DFT results

According to r2SCAN, RuPt8Ga7Sn8 intermetallic (F-43m) has a crystallographic density Dx of 10.81 g/cc, an energy above the convex hull of competing phases of 80 meV/atom, an E_coh of 4.54 eV atom⁻¹ and a density of states at the Fermi level of 0.37 per eV per atom.

According to r2SCANh, Zn12W11O44(SO4) (C2) has a computed band gap of 4.17 eV.

According to r2SCAN, the (10-11) surface of Sc3Pd2In3 (P-62m) has a surface energy per unit area of 1.29 J m⁻².

At the r2SCAN level, a neutral Se vacancy in K3AsSe4 (Pnma) shows a vacancy-induced change in total magnetic moment of 0.00 Bohr magnetons.

According to r2SCAN, WRu2 intermetallic (Cmcm) has an E_f of 0.06 eV atom⁻¹.

According to r2SCAN, the (110) surface plane of hafnium silicide Hf3Si (P4_2/n) has a surface energy per unit area of 2.06 J m⁻².

At the r2SCAN level, AgZn2Al (Pmm2) shows a magnetic moment of 0.00 μ_B/atom.

According to r2SCAN, Sr4Cu2O7 (C2/m) has a modulus of rigidity of 35 GPa and a tensile modulus of 91 GPa.

According to r2SCAN, HgSb2 (P-3m1) has a modulus of rigidity of 14 GPa and a tensile modulus of 36 GPa.

In experiments on SrZnO2 (Pnma), the band gap is 3.95 eV (nanostructure, optical absorption edge). At the G0W0 with the Bethe-Salpeter equation (from r2SCAN) level, strontium zincate (Pnma) shows a computed Eg^opt (G0W0+BSE) of 4.15 eV, an energy of the lowest-lying direct excitonic state at the G₀W₀+BSE level of 4.15 eV and a computed exciton binding energy Eb accounted for in the optical band gap of 0.32 eV.

According to PBEsol, Ti3Co4Ga intermetallic (R-3m) has a magnetic moment of 0.35 μ_B/atom.

At the HSE06 level, Bi2Sb2Te3Se3 (R3m) shows a computed band gap of 0.56 eV.

According to r2SCAN, the cadmium zinc telluride CdZn4Te5 (I-4) has an E_f of -0.56 eV atom⁻¹.

According to r2SCAN (on a learned potential's structures, which DFT didn't relax again where its forces were small, with any size correction from that potential's own relaxations), monoclinic GaAlO3 (ion: H, by: interstitial, directions: 3) has a hydrogen interstitial migration energy for three-dimensional diffusion of 1.308 eV.

According to r2SCAN, BaSnTeO6 (P312) has a B0 of 94 GPa.

At the r2SCAN+rVV10 level, the lithium magnesium zirconium oxide Li2MgZrO4 (Imm2) shows a computed band gap of 3.68 eV.

At the r2SCAN level, the (131) surface plane of zirconium gallium nitride Zr4GaN2 (Cmcm) shows a surface energy per unit area of 1.93 J m⁻².

At the HSEsol level, strontium dioxide (I4/mmm) shows a computed band gap of 4.34 eV.

At the DD-RSH-CAM, as a correction to r2SCAN+rVV10 level, the (110) surface of Pb3SnTe4 (P4/mmm) shows a depth of the valence band maximum below the vacuum level from DD-RSH-CAM of 3.92 eV and a DD-RSH-CAM electron affinity of 3.61 eV.

According to r2SCAN, CaRhBi (Pnma) has a modulus of rigidity of 27 GPa and a tensile modulus of 72 GPa.

At the HSE06 level, the calcium cobalt indium oxide Ca24Co5InO36 (P-3) (remark: the magnetic order is undecided) shows a largest atom-resolved magnetic moment of 1.81 Bohr magnetons and a μ_0M_s of 0.06 T.

At the an optimally tuned hybrid (PBE-based, with a spin-orbit correction) level, CuHg2BS4 (I-4) shows a computed direct–fundamental bandgap difference (optimally tuned hybrid functional) of 0.00 eV.

According to r2SCAN, the (331) surface of Pd2ZrGa (Fm-3m) has a surface energy per unit area of 1.57 J m⁻².

At the r2SCAN level, Ti13Pb3 intermetallic (Pmm2) shows a B0 of 100 GPa.

At the r2SCAN, averaged at 300 K, over all directions level, Ag2MgSiS4 (I-42m) shows a ⟨mh*⟩ of 1.44 m_0.

According to a hybrid's calculation of manganese's light (HSE06 ΔSCF on r2SCAN+U's structure, scaled to measurement), the magnesium zinc selenide Mg4ZnSe5 (R3m) has a luminescence energy of divalent manganese of 2.205 eV.

At the r2SCAN+rVV10, averaged at 300 K level, β-Al2TiO5 (Cmcm) shows a ⟨mh*⟩ of 1.17 m_0.

According to r2SCAN, Ge2OsSi21O48 (C2) has an E_f of -2.78 eV atom⁻¹.

At the r2SCAN level, AgSbTe (Pnma) shows a crystallographic density Dx of 5.93 g/cc, an energy above the convex hull of competing phases of 26 meV/atom, an E_coh of 2.62 eV atom⁻¹ and a density of states at the Fermi level of 0.06 per eV per atom.

According to r2SCAN+rVV10, the Hf2Sb3Te (310) surface (Pnnm) has a surface energy per unit area of 0.81 J m⁻².

Experimentally, Li4Ge5O12 (P-1) has a volume of 9.88 Å³/atom (diffraction). At the r2SCAN level, Li4Ge5O12 (P-1) shows an average volume per atom of 9.9 Å3/atom.

According to r2SCAN, the (11-1) surface plane of LSO (lutetium orthosilicate) has a surface energy per unit area of 1.32 J m⁻².